First-principles data

γ-TiCu [P4/nmm], +3% biaxial strain in the (110) plane | SevenNet-l3i5 (machine-learned potential) | volume: 14.8 Å³/atom; vs lab value: unstrained TiCu (P4/nmm): volume 14.22 Å³/atom (diffraction)
BaGeAs [P-6m2, hexagonal] | HSE03 | volume: 29.2 Å³/atom
MoZr2N [Immm, orthorhombic] | DFT-r2SCAN | volume: 16.7 Å³/atom
Fr2WOCl5 [I4mm, tetragonal], under 8 GPa pressure | DFT-PBEsol | volume: 22.6 Å³/atom
ordered Sc0.2In0.8N [I-4m2, tetragonal] | DFT-PBEsol | volume: 15.2 Å³/atom
InGa2N3 [P3m1, trigonal] | DFT-PBEsol | volume: 12.7 Å³/atom
MgZn5 [P-62m] | AM05 | volume: 15.3 Å³/atom
InAl2P2Sb [P3m1, trigonal] | vdW-DF2 | volume: 26.9 Å³/atom
lead selenide (PbSe) [P21/m, monoclinic], under 1.5 GPa pressure | DFT-HSE06 | volume: 31.6 Å³/atom; vs lab value: PbSe (Fm-3m) at ambient pressure: volume 28.71 Å³/atom (diffraction)
CaLaRu4P4 [Cmmm, orthorhombic] | DFT-PBEsol (remark: doubtful: it relaxed to a cell whose proportions differ from the given one's by over 8%) | volume: 16.2 Å³/atom
ordered Sn0.1Ge0.9 [R3m, rhombohedral] | DFT-r2SCAN | volume: 24.0 Å³/atom
ordered TaGe0.5Si1.5 [Amm2, orthorhombic] | DFT-PBEsol | volume: 14.8 Å³/atom
Na2YbCl4 [I4/mmm, tetragonal] | DFT-PBEsol | volume: 28.6 Å³/atom
Sc6ZnGeN8 [P-42m, tetragonal] | DFT-PBEsol | volume: 13.5 Å³/atom
GeF4 [I-43m] | MACE-MPA-0+D3(BJ) (machine-learned potential) | volume: 17.5 Å³/atom; vs lab value: volume 16.50 Å³/atom (diffraction)
Cd2MgSe3 [Imm2, orthorhombic] | DFT (LDA) | volume: 26.5 Å³/atom
PtSnTe3S [P3m1, trigonal], -0.5% strain applied along the [11-20] axis | rev-vdW-DF2 | volume: 26.7 Å³/atom
Ba2InSn3 [Cm, monoclinic] | DFT-PBEsol | volume: 32.0 Å³/atom
NbTi5C6 [P-3m1, trigonal], -1.5% strain applied along the [0001] axis | GFN1-xTB (tight binding) | volume: 9.3 Å³/atom
CuAg3Si2Se6 [P1, triclinic] | DFT-PBEsol | volume: 22.9 Å³/atom
rubidium hydrosulfide (RbHS) [Cmcm, orthorhombic] | SevenNet-l3i5 (machine-learned potential) | volume: 27.7 Å³/atom
BaSrAu2 [P4/mmm] | AM05 | volume: 28.7 Å³/atom
ordered Ga0.75Al0.25P0.5Sb0.5 [R3m, rhombohedral] | r²SCAN+rVV10 | volume: 24.3 Å³/atom
TiPdAl [P63/mmc, hexagonal], +2% biaxial strain parallel to (0001) | PET-OMAD-S (machine-learned potential) | volume: 15.3 Å³/atom
InBY4Sb6 [Cm] | MACE-MPA-0 (machine-learned potential) | volume: 33.1 Å³/atom
PbC2N2S2 [C2/c] | PET-OMAD-S (machine-learned potential) | volume: 18.4 Å³/atom; vs lab value: volume 18.62 Å³/atom (diffraction)
Lu2RuAgC [P4/mmm, tetragonal] | LAK | volume: 18.7 Å³/atom
NiCuTe [F-43m, cubic], under 10 GPa pressure | DFT-r2SCAN | volume: 15.3 Å³/atom
Ca3Cd6BiSb2 [C2/m] | HISS | volume: 25.8 Å³/atom
BaIrAsO6 [P312, trigonal] | DFT (LDA) | volume: 14.0 Å³/atom
Ag2SiSe3 [P21/c] | SevenNet-0 (machine-learned potential) | volume: 25.5 Å³/atom
alpha-Bi2SeO5, -0.8% strain applied along the [001] axis | MACE-MPA-0+D3(BJ) (machine-learned potential) | volume: 16.1 Å³/atom; vs lab value: unstrained Bi2SeO5 (Aem2): volume 15.91 Å³/atom (293 K, diffraction)